Computed values

Zn4IrCu [I4/mmm] | BEEF-vdW | formation enthalpy -0.21 eV atom⁻¹
PdCu2 [Fd-3m] | HSE12s | density of electronic states g(E) within roughly 0.2 eV on either side of the Fermi level 0.229 states/eV per atom
ZnAl2O4 spinel [Fd-3m], -2.25% uniaxial strain along [110], other dimensions held | DFT-PBEsol | strain energy 5.610 meV/atom | uniaxial stress (tension positive) -8.582 GPa
cubic La$_6$SnSiC$_2$ [Fm-3m] | DFT-r2SCAN | V/N 27.8 Å³ per atom
Ga2Al2P3Sb [R3m] | r2SCAN+rVV10 (remark: doubtful: it includes the strain energy of another functional's geometry) | formation enthalpy -0.43 eV atom⁻¹
pyrochlore scandium disilicate, pressure: 8 GPa | PET-OMAD-S+D3(BJ) (machine-learned potential) | lowest zone-center optical phonon frequency (negative if imaginary) 97.84 cm^-1
hexagonal WAlB$_4$ [P6/mmm] | DFT-PBEsol | V/N 8.6 Å³ per atom
Hf3TiO8 [C2/m] | TPSS | calculated VBM–CBM gap 2.63 eV
monoclinic Nb$_9$Fe$_2$Ru [C2/m], -1% isotropic strain within the (001) plane | DFT-r2SCAN | density of electronic states g(E) within roughly 0.4 eV on either side of the Fermi level 0.681 states/eV per atom | strain energy 3.210 meV/atom | mean in-plane stress (negative in compression) -3.171 GPa
tetragonal Mg$_3$Zn$_2$Se$_5$ [I-4m2], ε_[110] = +3%, uniaxial | r2SCAN+D3(BJ) (remark: without LO-TO splitting) | highest phonon wavenumber at q = 0 (without LO–TO splitting) 345 cm^-1
trigonal Ga$_6$P$_2$AsSb$_3$ [P3m1], +3.6% strain along [0001], no Poisson relaxation | PET-MAD-S 1.6 (machine-learned potential) (remark: without LO-TO splitting) | highest phonon wavenumber at q = 0 (without LO–TO splitting) 334 cm^-1
BaSrCa2P2O [I4mm] | MS2 | harmonic mean of the directional hole effective masses 0.364 m₀
RbPCl3F [#1], lattice parameters set to RbAsCl3F values | WC | calculated min. direct gap 3.829 eV
MoNb5N6 [P-62m] | DFT-HSE06 | formation enthalpy -1.09 eV atom⁻¹
tetragonal In (indium) [I4/mmm], +3% isotropic strain within the (100) plane | PET-OMat-S (machine-learned potential) | strain energy 4.714 meV/atom | mean in-plane stress (negative in compression) -0.584 GPa
rhombohedral CdS (cadmium sulfide) [R3m], under biaxial strain of +2.25% in the (0001) plane, other dimensions fixed | MACE-MPA-0 (machine-learned potential) | strain energy 9.153 meV/atom | mean in-plane stress (negative in compression) 2.359 GPa
tetragonal Sr$_2$Cu$_2$SSeF$_2$ [P4mm] | AM05 | average high-frequency dielectric constant 5.765 | n$_∞$ (orientational average) 2.401
tetragonal CuGa$_3$As$_2$Se$_2$ [P-4m2] | DFT-HSE06 | lowest zone-center optical phonon frequency (negative if imaginary) 58.47 cm^-1
NaAsS2 [C2/c] | PET-OMat-S (machine-learned potential) | V/N 23.4 Å³ per atom [experiment: NaAsS2 (P21/c): volume 23.00 Å³/atom (diffraction)]
BaCa3Ge8 [R32] | DFT-r2SCAN | unit-cell edge length a 9.542 Å | c-axis lattice parameter 11.28 Å | ρ$_{calc}$ 4.696 g cm⁻³ | average nearest-neighbor distance 2.713 Å | shortest Ge nearest-neighbour distance 2.469 Å | longest Ge–X distance (X = first-shell neighbor) 2.516 Å
trigonal SrMgZn$_2$Ge$_2$ [P-3m1], -2.4% isotropic strain within the (0001) plane | DFT-r2SCAN | V/N 20.2 Å³ per atom
hexagonal Hf$_2$N$_2$Se [P6$_3$/mmc] | DFT-PBEsol | harmonic mean of the directional hole effective masses 0.394 m₀ | shear modulus (VRH average) 77.31 GPa | aggregate Young's modulus Y (VRH) 201.3 GPa | c$_{11}$ 280.6 GPa | c$_{12}$ 152.6 GPa
hexagonal Ti$_4$SiC$_2$Sb [P-6m2] | SevenNet-l3i5 (machine-learned potential) (remark: without LO-TO splitting) | highest phonon wavenumber at q = 0 (without LO–TO splitting) 555 cm^-1
monoclinic MgSbSe$_2$I [C2/m], ε_[100] = +1.6%, uniaxial | DFT-PBEsol (remark: without LO-TO splitting) | highest phonon wavenumber at q = 0 (without LO–TO splitting) 276 cm^-1
rhombohedral CdMg$_3$Se$_4$ [R-3m] | AM05 | average high-frequency dielectric constant 7.671 | n$_∞$ (orientational average) 2.770 | birefringence n$_∥$ − n$_⊥$ relative to the optic axis -0.008
cubic MgPt$_6$Ag [Fm-3m] | DFT (LDA) | K$_0$ 244 GPa
monoclinic Sb$_2$OSTe [C2/m] | BEEF-vdW | electron band mass 0.32 m₀
Ta3TiW2C3 [P3m1] | optB86b-vdW | density of electronic states g(E) within roughly 0.2 eV on either side of the Fermi level 0.490 states/eV per atom
chalcopyrite copper gallium diselenide, +1% isotropic strain within the (100) plane | DFT-HSE06 | calculated min. direct gap 1.327 eV | strain energy 1.177 meV/atom | mean in-plane stress (negative in compression) 0.836 GPa [experiment: unstrained CuGaSe2 (chalcopyrite, I-42d): band gap 1.7 eV (direct)]
cubic Mg$_7$In [Fm-3m] | DFT-HSE06 (remark: doubtful: it includes the strain energy of another functional's geometry) | formation enthalpy -0.03 eV atom⁻¹
NiRhAl2 [I-4m2] | MACE-MPA-0 (machine-learned potential) | V/N 13.1 Å³ per atom
monoclinic Ag$_2$CdSiSe$_2$S$_2$ [Pc] | DFT-r2SCAN | harmonic mean of the directional hole effective masses 0.870 m₀ | maximum zone-centre vibrational frequency of the computational cell 504.3 cm^-1 | energy of mixing ΔE$_{mix}$ (reference states: Ag$_2$CdSiS$_4$ and Ag$_2$CdSiSe$_4$, both in space group Pmn21) 0.883 meV/atom